Simulation summary

The (11-20) surface plane of delafossite copper indium oxide (R-3m, No. 166) (10.1-Å-thick slab) was studied in LDA (remark: doubtful: the gap is so narrow that the bands may be crossed or inverted), where its computed VBM–CBM gap equals 0.07 eV. The (010) surface of Mg4SeTe3 (Cm) (11.3 Å film) was studied in HSEsol, where its computed VBM–CBM gap equals 3.19 eV. Within PBEsol, the (010) surface plane of La2ScInO6 (P21/c, No. 14) (8.8-Å-thick slab) is found to have an average nearest-neighbor distance of 2.125 Å, a film thickness measured between the outermost atomic centers of 7.636 Å and a minimum nearest-neighbour distance of 1.980 Å. Within PBE, the (11-20) surface of In2AlP2As (P3m1) (4.2 Å film) is found to have a computed minimum direct energy gap of 2.009 eV. CsRbB2C14 (Cm, No. 8) was studied in PW91, where its computed largest spacing between adjacent energy levels near the Fermi level equals 0.469 eV and its computed HOMO-LUMO energy gap ΔEHL equals 0.469 eV. Li4PCl (R-3m) was studied in PBEsol, where its formation energy per atom equals -0.97 eV atom⁻¹. A neutral Si antisite on the C site (site 2 of 8) in HfSi7C8 (Pm, No. 6) (calculated in a cell of 32 atoms) was studied in r2SCAN, where its mean radial shift ⟨Δr⟩ of the defect's first neighbours (negative if inward) equals 0.233 Å and its largest displacement magnitude among host-lattice atoms equals 0.329 Å. Within HSE03, a sheet of 2H-MoTe2 (P63/mmc) (3 layers) is found to have an electron affinity of 3.82 eV. Experimentally, MoTe2 (P63/mmc) has an electron affinity of 4.14 eV (film, 5.6 nm, UPS valence edge combined with the Tauc gap). Within PBEsol, substitutional Bi on the Si site in 3C-silicon carbide (F-43m, No. 216) (site fraction 1/27) (remark: doubtful: it includes the strain energy of another functional's geometry) is found to have a substitutional energy of 5.75 eV. Within PBE, the (11-20) surface plane of pilsenite (Bi4Te3) (R-3m, No. 166) (4.4-Å-thick slab) is found to have an average nearest-neighbor distance of 2.999 Å, a film thickness measured between the outermost atomic centers of 2.635 Å and a minimum nearest-neighbour distance of 2.979 Å. Within PET-OMAD-S (machine-learned potential), the (010) surface plane of VNbS4 (Cmmm, No. 65) (12.4-Å-thick slab) is found to have a surface energy of 0.40 J/m^2. B4PN3 (P-43m, No. 215) was studied in PBE, where its harmonic average of the effective mass of holes over crystal directions equals 0.423 m_0, its Voigt–Reuss–Hill shear modulus equals 261.2 GPa, its VRH-averaged elastic modulus E equals 596.6 GPa, its highest Gamma-point phonon wavenumber of the calculated cell equals 1153 cm^-1 and its ΔE_mix vs. F-43m BN and F-43m BP equals 480.5 meV per atom.